Calculated properties

LiI, thin film exposing the (110) face, ≈10 Å thick, Li → Cu substitution at the outermost Li sites by LDA -> calculated smallest direct gap 1.501 eV
SnPbO2 in P4/nmm, sheet, 1 layer by LDA -> calculated smallest direct gap 2.527 eV
tetragonal SnS2 in No. 122, (1 1 0) surface, t_film = 8.7 Å by HSE06@PBE -> calculated smallest direct gap 2.622 eV; vs measured: bulk SnS2 (CdI2 type (C6), P-3m1): smallest direct gap 2.88 eV (direct transition, optical absorption)
AlBAs2 in R3m, (11-20) surface, 7.4 Å film by GGA-PBE -> calculated smallest direct gap 1.018 eV
low quartz (SiO2) by RPBE+D3 -> calculated smallest direct gap 6.350 eV; vs measured: SiO2 (P42/mnm): optical gap 8.75 eV (single crystal, 290 K, optical absorption threshold)
ZnSe, thin film exposing the (110) face, ≈10 Å thick, Se → S substitution at the outermost Se sites by GGA-PBEsol -> calculated smallest direct gap 1.755 eV
rhombohedral ordered PbS0.2Se0.4Te0.4 in No. 160, (11-20) surface, t_film = 6.6 Å by PW91 -> calculated smallest direct gap 0.739 eV
orthorhombic ordered Zr0.5Ti0.5O2 in No. 18 by HSE06 -> calculated smallest direct gap 4.167 eV; vs measured: Zr0.5Ti0.5O2 (alloy, Pbcn): band gap 3.65 eV (diffuse reflectance at room temperature)
Ga2O3, (0001) film, about 9 Å thick, with Al for the outermost Ga by GGA-PBE -> calculated smallest direct gap 3.179 eV
rhombohedral InGaMgO4 in No. 160, (11-20) surface, t_film = 6.7 Å by GGA-PBE -> calculated smallest direct gap 1.893 eV
hexagonal BN in No. 187, ultrathin sheet, 1 ML by LDA (VWN) -> calculated smallest direct gap 4.547 eV; vs measured: BN (hexagonal (h-BN), P63/mmc): smallest direct gap 6.4 eV (film, 300 K, photocurrent spectroscopy)
rutile GeO2 in P42/mnm, (101) surface, 9.7 Å film by HSE06@PBE -> calculated smallest direct gap 3.680 eV; vs measured: bulk GeO2 (rutile, P42/mnm): optical gap 5.35 eV (direct-allowed transition)
wurtzite ZnO, (10-10) surface, t_film = 8.4 Å by GGA-PBEsol -> calculated smallest direct gap 0.995 eV; vs measured: bulk ZnO (P63mc): band gap 3.2 eV (bulk)
tetragonal Bi2O2S in No. 139 by HSE06@PBE -> calculated smallest direct gap 2.305 eV
SrBiO2Br in Cmcm, (100) surface, 8.8 Å film by HSE06 -> calculated smallest direct gap 2.353 eV
hexagonal Cs3HBr2 in No. 187, (11-20) surface, t_film = 9.8 Å by HSE06@PBE -> calculated smallest direct gap 3.422 eV